When orthorhombic Br₃I₂In₄Tl in Imm2, orthorhombic is calculated with PET-MAD-S 1.6 (machine-learned potential), the cell volume per atom is 38.6 Å^3/atom.
When tetragonal Cu₆MoNb in P4/mmm, tetragonal is calculated with hybrid DFT (HSE06), the DOS near E_F (about ±0.2 eV) is 0.327 states/eV per atom, the modulus of rigidity (Hill average) is 53.97 GPa, the VRH-averaged elastic modulus E is 146.7 GPa, the c11 is 288.9 GPa, the c12 is 67.76 GPa and the c13 is 161.7 GPa.
When rhombohedral AuO₂Rh in R-3m, rhombohedral is calculated with HLE17, the CBM effective mass is 0.54 m_e.
When cubic Ca₆GeO₂Si in Fm-3m, cubic is calculated with SCAN0, the calculated E_gap is 1.18 eV. In the lab, Ca6GeO2Si (alloy, Pnma) shows a band gap of 0.84 eV (diffuse reflectance).
We ran DFT (PBEsol) on monoclinic Ge₃SiSn₂ in Cm, monoclinic and found that its lowest q = 0 optical phonon frequency ν_opt (minus sign if imaginary) is 58.37 1/cm.
When trigonal Co₂GeZn₂ in P-3m1, trigonal is calculated with PBEsol+DMFT, the largest long-lived d-shell local moment in the paramagnetic state is 0.162 μ_B, the max. d-shell μ_inst is 1.352 μ_B and the mass enhancement factor is 1.369.
We ran DFT (PBEsol) on orthorhombic NaScSeTe in I2₁2₁2₁, orthorhombic and found that its static dielectric constant κ is 11.7.
When rhombohedral AlC₂CsO₆ in R-3, rhombohedral is calculated with DFT (PBEsol), the modulus of rigidity (Hill average) is 32.58 GPa, the VRH-averaged elastic modulus E is 83.47 GPa, the c11 is 164.8 GPa, the c12 is 27.69 GPa and the c13 is 38.49 GPa.
When tetragonal O₂Ti in I4/mmm, tetragonal is calculated with evGW@r2SCAN, the calculated E_gap is 7.37 eV. When O2Ti (TiO2(B)) is measured, the band gap is 3.0 eV (n-type).
When monoclinic Be₂Hg₄Se₅Te in Cm, monoclinic (biaxial ε_∥ = -1.5%, (001) plane) is calculated with DFT (PBEsol), the lowest q = 0 optical phonon frequency ν_opt (minus sign if imaginary) is 25.46 1/cm.
We ran r2SCAN+D3(BJ) on monoclinic Hf₂S₄SeSnTe in Cm, monoclinic (shear strain of +3.38% between the [100] and [010] directions) and found that its mean distance to the closest neighbouring atom is 2.568 Å, its d_min(Te–first shell) is 2.883 Å and its maximum first-shell Te–neighbour separation r_max is 2.985 Å.
When monoclinic InPSc₂ in C2/m, monoclinic is calculated with HISS, the calculated E_gap is 0.00 eV.
When monoclinic AsCoO₄ in C2/m, monoclinic is calculated with r2SCAN+D3(BJ), the cell volume per atom is 10.3 Å^3/atom.
We ran PBE0 on orthorhombic Be₂SeTe in Cmmm, orthorhombic and found that its calculated E_gap is 3.81 eV.
We ran SevenNet-0 (machine-learned potential) on hexagonal Ag₅In in P-62m, hexagonal and found that its c44 is 13.62 GPa, its Poisson's ratio (Voigt–Reuss–Hill average) is 0.415, its v_L (polycrystal) is 3.315 km/s, its transverse acoustic velocity v_T in polycrystalline form is 1.260 km/s and its θ_D from the mean sound velocity is 160.3 K.
We ran DFT (r2SCAN) on tetragonal Al₃As₄In₂P in I-4m2, tetragonal and found that its lowest q = 0 optical phonon frequency ν_opt (minus sign if imaginary) is 50.74 1/cm, its mean high-frequency relative permittivity is 9.259 and its direction-averaged n(0) is 3.043.